| compound | symmetry | system | method | theoretical direct band gap [eV] | measured |
|---|---|---|---|---|---|
| Na2HgO2 | I4/mmm | - | HSE06@PBE | 3.298 | - |
| ReSTe | F$\bar{4}$3m | - | DFT-HSE06 | 1.124 | - |
| HfZrO4 | I41/a | (110) surface, 3.6 Å film | DFT-PBEsol | 3.760 | - |
| (11$\bar{2}$0) layered hexagonal aluminium nitride surface | - | 9.9 Å thin film | DFT-PBEsol | 2.080 | AlN (F-43m): smallest direct gap = 5.93 eV (film, spectroscopic ellipsometry) |
| InGaS$_2$ | R3m | sheet, 2-layer stack | DFT (LDA) | 1.447 | - |
| α-molybdic anhydride | - | - | rev-vdW-DF2 | 2.630 | MoO3 (orthorhombic alpha-MoO3, Pnma): smallest direct gap = 3.2 eV (nanostructure, diffuse reflectance spectroscopy) |
| wurtzite magnesium selenide | P6$_3$mc | - | HSE06@PBE | 3.561 | MgSe (zinc blende, F-43m): band gap = 4.05 eV (300 K) |
| zinc monosulfide | - | (10-10) film, thickness of about 10 Å, with substitution of the outermost S by O | DFT-PBE | 1.605 | - |
| SnGeSe$_2$ | Cmc2$_1$ | - | HSE06@PBE | 0.539 | - |
| InGa2N3 | Cm | (010) surface, 15.0 Å film | HSE06@PBE | 1.662 | - |
| (110) cubic gallium monoarsenide surface | - | 18.1 Å thin film | PW91 | 0.903 | bulk GaAs (cubic, F-43m): band gap = 1.42 eV (direct) |
| GaAlAs$_2$ | Pmn2$_1$ | - | PW91 | 0.862 | - |
| Ge$_2$SSe | Pmc2$_1$ | sheet, 4-layer stack | HSE06@PBE | 1.492 | bulk Ge2SSe (alloy, Pnma): smallest direct gap = 1.38 eV (polarised absorption and photoreflectance) |
| (100) GaAl$_2$P$_3$ surface | I$\bar{4}$m2 | 3.9 Å thin film | DFT (LDA) | 2.154 | - |
| Cd$_2$ZnSeTe$_2$ | Imm2 | - | DFT-PBE | 0.796 | - |
| Hf$_4$ZrSe$_{10}$ | C2/m | sheet, 2-layer stack | HSE06@PBE | 1.823 | - |
| (001) Sc$_2$TaNbO$_8$ surface | Immm | 10.3 Å thin film | RPBE | 2.128 | - |
| MgZn$_2$O$_3$ | Imm2 | - | HSE06@PBE | 3.272 | MgZn2O3 (alloy, P63mc): band gap = 3.99 eV (film, optical transmission) |
| Sn$_2$GeSe$_6$ | C2/m | sheet, 2-layer stack | DFT (LDA) | 0.172 | - |
| (110) cubic aluminium arsenide surface | - | 10.1 Å thin film | PBEsol+D3 | 1.235 | bulk AlAs (zincblende, F-43m): smallest direct gap = 3.1 eV (low temperature) |
| (010) In$_2$AlPAs$_2$ surface | Imm2 | 12.5 Å thin film | HSE06@PBE | 1.666 | - |
| r-boron nitride | R3m | sheet, 1-layer slab | HSE06@PBE | 6.122 | BN (hexagonal layered, P63/mmc): smallest direct gap = 6.36 eV (film, 300 K, photocurrent excitation spectroscopy) |
| hawleyite (cadmium monosulfide) | - | (110) face, 4.2 Å thin film | HSE06@PBE | 2.998 | bulk CdS (zincblende, F-43m): band gap = 2.53 eV (300 K, direct) |
| (001) titanium(IV) oxide-II surface | Pbcn | 7.3 Å thin film | LDA+U | 2.399 | bulk TiO2 (anatase, I41/amd): smallest direct gap = 3.5 eV |